Calculated properties

With GGA-PBEsol, we obtain for CdMg7S5Se3 (P3m1) an energy of formation of -1.24 eV/atom. With GGA-PBEsol, we obtain for Sr2CrSbO6 (C2/m) a volume of 12.1 Å³/atom. With PET-MAD-S 1.6+D3(BJ) (machine-learned potential), we obtain for SnS2 (R-3m) (+0.8% biaxial strain in the (0001) plane) a lowest optical phonon at the zone centre (negative if imaginary) of 24.81 cm⁻¹. Calculations on GaAl3As2PSb (Pm) with WC yield a volume of 23.8 Å³/atom. Calculations on Na2In4ICl5 (C2/m) with GGA-PBEsol yield a mean electronic relative permittivity of 5.481 and a long-wavelength refractive index (mean over directions) of 2.341. Calculations on SrGeSSe (P4/mmm) with PET-MAD-S 1.6 (machine-learned potential) yield a volume of 25.8 Å³/atom. Calculations on Cd4Mg2STe5 (P3m1) with r²SCAN-L yield an energy of formation of -0.73 eV/atom. Calculations on HfO2 (P4_2/nmc) (biaxial ε∥ = -2.4%, (001) plane) with GGA-PBEsol yield a theoretical smallest direct gap of 4.647 eV. Experiment gives unstrained HfO2 (monoclinic, P21/c) a smallest direct gap of 5.61 eV (powder, 300 K, diffuse reflectance). Calculations on Mg2BiSbO6 (R-3) with HSE yield a density of 6.297 g/cm³, a mean distance to the nearest neighbour of 2.033 Å, a lattice constant a of 5.506 Å, a lattice constant c of 14.33 Å and a mean distance from the Mg site to its 6 nearest neighbours of 2.158 Å. Calculations on Cs2NaRhF6 (Fm-3m) (biaxial ε∥ = +3%, (001) plane) with HSE yield a theoretical band gap of 4.36 eV. Calculations on monoclinic Cu2GeS3 (Cc) with HISS yield a theoretical band gap of 2.02 eV. In the lab, Cu2GeS3 (Cc) shows a band gap of 1.59 eV (exciton photoluminescence). Calculations on TiZnIn2 (P4/mmm) with r²SCAN (remark: doubtful: differences from other cells or methods may come from unequal k-meshes, smearings or other settings; without LO-TO splitting) yield a top optical phonon of 239 cm-1. Calculations on MoCo (P4/mmm) (biaxial ε∥ = -1%, (001) plane) with BEEF-vdW yield a volume of 12.9 Å³/atom. With HSE, we obtain for NaCa2TaO5 (Immm) an energy of formation of -2.81 eV/atom. Calculations on TeSe3O (P1) (biaxial ε∥ = -1%, (010) plane) with GGA-PBEsol yield a volume of 23.7 Å³/atom. With r²SCAN, we obtain for Rb2TeO2F4 (I4/m) a lowest optical phonon at the zone centre (negative if imaginary) of 60.11 cm⁻¹, a mean electronic relative permittivity of 2.115, a long-wavelength refractive index (mean over directions) of 1.454 and a birefringence (extraordinary less ordinary index) of 0.044. Calculations on Ba8Ge2AsP (I4/mmm) with PET-MAD-S 1.6 (machine-learned potential) yield a transverse speed of sound in a polycrystal of 1.633 km/s and an elastic Debye temperature of 157.7 K. Calculations on MgTi2O4 spinel (Fd-3m) (+3% (110) biaxial strain, out-of-plane dimension fixed) with PBEsol+DMFT yield a largest lasting moment of a d shell in the paramagnet of 0.626 μB, a largest instantaneous moment of a d shell of 1.381 μB and a mass enhancement of the quasiparticles of 2.019. With r²SCAN+SOC, we obtain for MgCaTe2 (P4/mmm) a mean electron mass of 0.23 m_e. With HSE, we obtain for Ca6Bi3IBr2 (C2/m) a theoretical smallest direct gap of 1.327 eV and a hole mass (harmonic mean over directions) of 0.372 m_e. With SCAN, we obtain for MoVSe4 (P-6m2) a largest spin moment on one atom of 1.138 μB. With GGA-PBEsol, we obtain for CsTbS2 (P6_3/mmc) a largest spin moment on one atom of 5.864 μB. With EAM (force field), we obtain for PtNiCuAl3 (P3m1) (-1.2% uniaxial strain along [1-100]) a volume of 14.2 Å³/atom. With PET-OMat-S (machine-learned potential), we obtain for zinc-blende AlAs (F-43m) (-1.5% biaxial strain in the (001) plane) an energy relative to the unstrained cell of 3.729 meV/atom and a mean in-plane stress, positive in tension of -1.695 GPa. Calculations on Zr3Ir2PdAl3 (P-62m) with r²SCAN yield a volume of 17.4 Å³/atom. With HSE, we obtain for TaMoInC (P-6m2) a volume of 15.0 Å³/atom. With OFR2, we obtain for Ti4NiPd (Cmmm) an energy of formation of -0.36 eV/atom. With r²SCAN+rVV10, we obtain for SrNiRuGe2 (I-4m2) (biaxial ε∥ = -1.5%, (001) plane) a density of states within about 0.2 eV of the Fermi level of 0.299 states/eV per atom, an energy relative to the unstrained cell of 4.436 meV/atom and a mean in-plane stress, positive in tension of -2.680 GPa. Calculations on CrB4 (Immm) with PBEsol+DMFT yield a largest lasting moment of a d shell in the paramagnet of 0.011 μB, a largest instantaneous moment of a d shell of 1.780 μB and a mass enhancement of the quasiparticles of 1.110. Calculations on BaCaGa4O8 (Imm2) (at 10 GPa) with r²SCAN yield a longest distance from Ba to its first shell of neighbours of 2.914 Å and a change in volume of -8.399 %. With HISS, we obtain for TaCoAl5 (P4/mmm) a density of states within about 0.2 eV of the Fermi level of 0.343 states/eV per atom, a shear modulus (Hill average) of 88.93 GPa, a Young's modulus (Hill average) of 221.8 GPa, an elastic constant C11 of 277.9 GPa, an elastic constant C12 of 61.60 GPa and an elastic constant C13 of 86.25 GPa. With HLE16, we obtain for LiSrN (P4_2/mmc) a theoretical smallest direct gap of 1.756 eV.